NiRe2O8·4H2O (P-1): theory against experiment

Volume. Calculations give 10.8 Å³/atom with r²SCAN+U+rVV10. Measurements give 11.75 Å³/atom (diffraction).